First-principles data

When tetragonal NaMg2AlS4 in #121 is calculated with PET-MAD-S 1.6 (machine-learned potential), the volume is 22.8 Å³/atom.

We ran PBEsol on rhombohedral potassium metaniobate in #160 (under uniaxial strain of -1.5% in the [1-100] direction) and found that its volume is 12.8 Å³/atom. In the lab, unstrained KNbO3 (P4mm) shows a volume of 12.98 Å³/atom (diffraction).

When orthorhombic Na2CuSiS2Se2 in #42 is calculated with PBEsol, the volume is 23.2 Å³/atom.

When AgBC4N4 in P-43m is calculated with PET-OMat-S (machine-learned potential), the volume is 19.2 Å³/atom.